Calculated properties

YAlGa₄N₆ (Cm) was studied in DFT (PBEsol), where its atomic volume equals 12.1 Å3/atom.
ScRh₃Co₃P₄ (Pm) was studied in DFT (PBEsol), where its E_form equals -0.90 eV/atom.
Ba₂LiScO₄ (P4/mmm) (-1% isotropic strain within the (001) plane) was studied in DFT (PBEsol), where its unit-cell edge length a equals 4.068 Å, its cell length c equals 8.040 Å, its D_calc equals 4.875 g/cm3, its mean nearest-neighbor separation equals 2.112 Å, its d_min(O–first shell) equals 1.771 Å and its longest O bond length in the first coordination shell equals 2.034 Å.
ordered W₀.₃₇₅Mo₀.₆₂₅N (P6̄m2) (under 4 GPa pressure) was studied in DFT (PBEsol), where its atomic volume equals 9.8 Å3/atom.
L12-ordered Cu₃Ag (+2% isotropic strain within the (001) plane) was studied in AM05 (remark: doubtful), where its DOS within ~0.2 eV of EF equals 0.268 states/eV per atom.
Experimentally, unstrained CoPd (alloy, Fm-3m) has an ordered moment of 2 μB (for Co, neutron diffuse scattering). Within DFT (r2SCAN), CoPd (P6̄m2) (ε_[0001] = -1.5%, uniaxial) is found to have a DOS within ~0.2 eV of EF of 0.909 states/eV per atom, a Fermi-surface average of vF of 3.699 10⁵ m/s, a spin polarization ratio near the Fermi energy of -73.25 %, a highest spin moment of any atom of 2.105 μB, an E(ε) − E(0) of 2.801 meV/atom and a uniaxial stress σ (positive in tension) of -4.622 GPa.
Within non-SCC DFTB (tight binding), SiO₂ (Pccn) (+1.6% isotropic strain within the (100) plane) is found to have an E(ε) − E(0) of 4.268 meV/atom and a mean in-plane normal stress in the tension-positive convention of 3.285 GPa.
CdTiCl₆ (R3̄m) was studied in rev-vdW-DF2, where its directionally averaged hole effective mass (harmonic mean) equals 3.436 m_e.